We ran DFT (LDA) on ZnPtSr in #62 and found that its V/N is 20 Å³ per atom.
We ran DFT-HSE06 on BiTaO4 in Pnna and found that its theoretical energy band gap is 4.5 eV. In experiments on BiTaO4 (phase not stated), the band gap is 2.7 eV.
When BaZrB2O6 in #167 is calculated with r2SCAN+rVV10, the magnetic moment is 0.0 μ_B/atom.
We ran an optimally tuned hybrid with spin-orbit coupling on Ag2SnSeS2 in Cmc21 and found that its theoretical energy band gap is 1.2 eV.
We ran BSE on r2SCAN on KH2PO3S in Cm and found that its S K-edge XLD is 0.80 Mb and its BSE core-exciton binding energy of the first S K-edge peak is 3.3 eV.
When Cu2MgP2O8 in #1 is calculated with r2SCAN+U, the shear modulus of elasticity is 51 GPa and the modulus of elasticity is 130 GPa.
We ran linear response in r2SCAN on Zr3SiC2 in #194 and found that its λ is 0.58.
When rhombohedral FeF3 is calculated with DFT-HSE06 (remark: without scattering by spins), the phonon thermal conductivity along a at room temperature from the BTE with HSE06 force constants is 4.78 W/(m K), the lattice thermal conductivity along the b axis at room temperature from the Boltzmann transport equation with HSE06 is 4.78 W/(m K), the phonon thermal conductivity along c at room temperature from Boltzmann transport calculations with the HSE06 hybrid functional is 5.28 W/(m K), the average lattice thermal conductivity without isotope scattering at room temperature from the Boltzmann transport equation using HSE06 is 4.95 W/(m K) and the phonon thermal conductivity in the direction of highest conductivity at room temperature from HSE06 Boltzmann transport calculations is 5.28 W/(m K).
When SnRb2P2 in #72 is calculated with strained cells' levels (r2SCAN, without spin-orbit coupling), the deformation potential E_def of the valence band is 1.2 eV.
When ordered Mg0.25Hg0.25Cd0.5S in #121 is calculated with DFT-r2SCAN, the magnetic moment is 0.0 μ_B/atom.
We ran r2SCAN, static, by perturbation theory on GeF4 in #217 and found that its largest zero-frequency second-harmonic coefficient d for co-polarized fields is 0.02 pm/V and its powder average of the second-order non-linear coefficient d at zero frequency is 0.0135 pm/V.
When VGa2O4 in #74 is calculated with r2SCAN+U+rVV10, the E_f is -2.2 eV atom⁻¹.
We ran DFT-r2SCAN on Ti2C in #227 and found that its density is 4.47 g cm⁻³, its decomposition energy (negative if stable) is 5 meV/atom, its atomization energy per atom is 6.41 eV atom⁻¹ and its density of states at the Fermi level is 0.38 per eV per atom.
We ran r2SCAN, from the optical spectrum on ThCu2Si2 in I4/mmm and found that its free-carrier plasma frequency ωp is 3.72 eV.
We ran DFT-r2SCAN on Zr3GeO in #63 and found that its lowest principal value of ρe-ph at room temperature from r2SCAN with any correction for spin-orbit interaction is 29.34 μΩ·cm.
We ran DFT-r2SCAN on the (111) face of MoCu6O8 in #200 and found that its surface energy γ is 0.8 J m-2.
We ran DFT-r2SCAN on SrInBi in P4/nmm and found that its V/N is 35 Å³ per atom.
When HgCu2SiSeS3 in #8 is calculated with DFT-r2SCAN, the shear modulus of elasticity is 29 GPa and the modulus of elasticity is 77 GPa.
We ran Boltzmann equation in PET-MAD, on a structure that the potential relaxed and DFT didn't on InZn2AgPo4 in #121 (temperature: 300) (remark: without scattering by electrons) and found that its bb component of the lattice thermal conductivity tensor at room temperature (BTE with MLIP force constants) is 4.24 W/(m K) and its lattice thermal conductivity along the c axis at room temperature (BTE, MLIP) is 3.97 W/(m K).
When wolframite-type ScNbO4 in P2/c is calculated with DFT-r2SCAN, the theoretical energy band gap is 4.0 eV. In experiments on ScNbO4 (P2/c), the band gap is 4.8 eV (monoclinic wolframite-type, powder, UV-vis diffuse reflectance).
When the (10-11) face of ordered Mg0.2Cd0.8O in #156 is calculated with DFT-r2SCAN (remark: may be polar), the surface energy γ is 1.0 J m-2.
When HgCu2GeTe4 in #82 is calculated with r2SCAN+rVV10, the B0 is 54 GPa.
We ran r2SCAN+rVV10 on IrPtTe3 in #166 and found that its magnetic moment is 0.0 μ_B/atom.
When AlNiCa2O5 in #46 is calculated with Meep, on r2SCAN, the polarization extinction ratio (PER) of the wire grid at 248 nm is 5.1 dB and the 248 nm transmittance as a wire-grid polarizer is 74 %.
When Sc2BiO in P4/nmm is calculated with isotropic Eliashberg theory in r2SCAN, the isotropic Eliashberg Tc is 0.2 K.
We ran DFT-r2SCAN on Fe5Co6Ge in Immm and found that its site magnetic moment (max.) is 3.14 μ_B, its saturation magnetization is 2.14 T, its magnitude of the spin polarization at the Fermi level is 4 % and its lowest energy among non-FM spin configurations, referenced to FM is 161 meV per magnetic atom.
When NiCuS2 in #36 is calculated with r2SCAN+rVV10, the magnetic moment is 0.0 μ_B/atom.
We ran strained cells' levels (r2SCAN, without spin-orbit coupling) on ZnMg2S3 in #36 (temperature: 600, bands: hse06, carriers: holes, doping: 19) and found that its deformation potential E_def of the valence band is 2.2 eV.
When cubic VBaO3 is calculated with DFT-r2SCAN, the site magnetic moment (max.) is 0.87 μ_B, the saturation magnetization is 0.19 T, the magnitude of the spin polarization at the Fermi level is 100 % and the lowest energy among non-FM spin configurations, referenced to FM is 13 meV per magnetic atom.
We ran DFT-HSE06 on ordered ZnTe0.25Se0.75 in #121 and found that its theoretical smallest direct gap is 2.30 eV.
When V5C2 in #12 is calculated with Meep, on r2SCAN, the polarization extinction ratio (PER) of the wire grid at 193 nm is 22.1 dB and the 193 nm transmittance as a wire-grid polarizer is 34 %.
When D03 Mn3Si is calculated with DFT-r2SCAN, the ratio of the second-largest to the largest principal plasma energy is 1, the α_sol (flat surface) is 50 %, the T_vis (daylight, 200 nm thick film) is 0.00 %, the −Re(ε)/Im(ε) at a wavelength of 555 nm is 0.00, the R(555 nm) is 45 % and the 555 nm reflectivity contrast between light polarizations is 0 points.